[PET-MAD-S 1.6+D3(BJ) (machine-learned potential)] Li₇TaO₆ in #146, +0.5% biaxial strain in the (10-10) plane: V/N = 9.0 Å3/atom
[AM05] VRuCoIn in #99: total magnetic moment per atom = 0.27 μB per atom
[rVV10] C7H7IO4 in P-1: V/N = 11.3 Å3/atom
[HSE06+BSE] palmierite-type strontium orthovanadate: binding energy Eb of the lowest-energy direct exciton = 1.929 eV, EX (lowest bright state) = 3.560 eV, BSE refractive index at 589 nm = 2.025
[PBEsol+SOC] Co₃Cu₅ in #123: computed E_gap = 0.00 eV
[r2SCAN+D3(BJ)] ZrTiSnS₆ in #146, -1% biaxial strain in the (0001) plane: V/N = 21.4 Å3/atom
[HSE06] K₂SnAs₂ in #72, -0.8% uniaxial strain along [010]: computed E_gap = 1.64 eV
[r2SCAN+rVV10] Ga₅B₂N₅P₂ in #160: V/N = 11.3 Å3/atom
[r2SCAN] ordered MgCu₂Si₀.₅Ge₀.₅S₃Se in #8, at 20 GPa: direction-averaged hole mass mh (harmonic mean) = 0.580 m_e
[r2SCAN] dihafnium silicide in #140: N(E) within ~0.2 eV of EF = 0.343 states/eV per atom, VRH shear modulus G = 109.3 GPa, Young's modulus E in the Hill approximation = 262.9 GPa, elastic stiffness c11 = 274.4 GPa, elastic stiffness c12 = 87.23 GPa, elastic stiffness c13 = 79.56 GPa
[PBEsol] Y₂Fe₃CoGe₄ in #21: total magnetic moment per atom = 0.07 μB per atom
[PBEsol] Pb₃Ge₅Se₂Te₆ in #8: volumetric mass density = 7.167 g/cm³, mean nearest-neighbour (NN) spacing = 2.855 angstrom, cell length a = 7.460 angstrom, unit-cell parameter b = 4.237 angstrom, lattice parameter c = 28.06 angstrom, angle between the a and c axes of the conventional cell = 94.49 degrees
[r2SCAN] CoGe2 in P42/mnm, +3% biaxial strain in the (001) plane: N(E) within ~0.2 eV of EF = 0.547 states/eV per atom, E_strain = 17.62 meV per atom, mean in-plane stress σ∥ (positive = tensile) = 5.579 GPa
[PBEsol] BaSnCuSe₃ in #11, -1% biaxial strain in the (010) plane: V/N = 25.8 Å3/atom
[AM05] PbMg₂O₃ in #71: computed E_gap = 1.79 eV
[PBEsol] MgSn₅Te₆ in #12 (remark: doubtful: the gap is so narrow that the bands may be crossed or inverted): computed lowest direct band-gap energy E_dir = 0.218 eV
[r2SCAN] La2Zr2S7 in Fd-3m: electron band mass = 0.37 m_e
[CHGNet 0.3.0 (machine-learned potential)] CdSeO4 in Cmcm: V/N = 15.2 Å3/atom
[r2SCAN] digallium tritelluride in #44: bulk elastic modulus = 26 GPa
[AM05] ordered MgW₀.₅Mo₀.₅N₂ in #187: electron band mass = 0.61 m_e
[PBEsol] trilithium niobate in #121: static dielectric constant ε0 = 6.6; vs measured: Li3NbO4 (I-43m): static permittivity 15.8 (polycrystal, microwave dielectric measurement)
[PBEsol] MgCd3Te4 in Pc: ΔE vs. I4̄2m order = -0.309 meV per atom
[HSE06] B₂In₃N₄P in #119: computed lowest direct band-gap energy E_dir = 0.773 eV
[PBEsol] ordered Zn₀.₄Cd₀.₆Se₀.₁S₀.₁Te₀.₈ in #1, +0.5% biaxial strain in the (001) plane: electron band mass = 0.07 m_e
[r2SCAN] Ca₂SnPbAsP in #99, +3% biaxial strain in the (001) plane, other dimensions held: mean nearest-neighbour (NN) spacing = 2.683 angstrom, minimum distance from As to its nearest neighbors = 2.653 angstrom, longest As bond length in the first coordination shell = 3.101 angstrom
[r2SCAN+rVV10] Cu2Bi2HfO4SeS in Cmcm (remark: doubtful: it includes the strain energy of another functional's geometry): formation energy = -1.63 eV per atom
[r2SCAN] Ba₃Pd₂Cd₂ in #71, on the lattice of Ba3Pd2Zn2: mean nearest-neighbour (NN) spacing = 3.001 angstrom, ⟨d⟩ from the Cd site to its 3 NNs = 2.783 angstrom
[PBEsol] Fe₁₀Si in #12, spins ferromagnetic: cell length a = 11.48 angstrom, unit-cell parameter b = 3.934 angstrom, lattice parameter c = 6.079 angstrom, volumetric mass density = 8.221 g/cm³, mean nearest-neighbour (NN) spacing = 2.393 angstrom, angle between the a and c axes of the conventional cell = 120.3 degrees
[r2SCAN] Cs₂RhCl₄IBr in #107: N(E) within ~0.2 eV of EF = 0.683 states/eV per atom, spin polarization near EF = -90.59 %, maximum spin magnetic moment on a single atom = 0.483 Bohr magnetons
[optB88-vdW] CdSiCl₆ in #148: computed lowest direct band-gap energy E_dir = 2.440 eV
[vdW-DF] KAuCdS₂ in #13, +0.5% uniaxial strain along [100]: direction-averaged hole mass mh (harmonic mean) = 0.982 m_e
[r2SCAN] rhodium diantimonide in #14, -1.2% uniaxial strain along [100]: E_strain = 1.688 meV per atom, σ_uniaxial (tensile > 0) = -1.978 GPa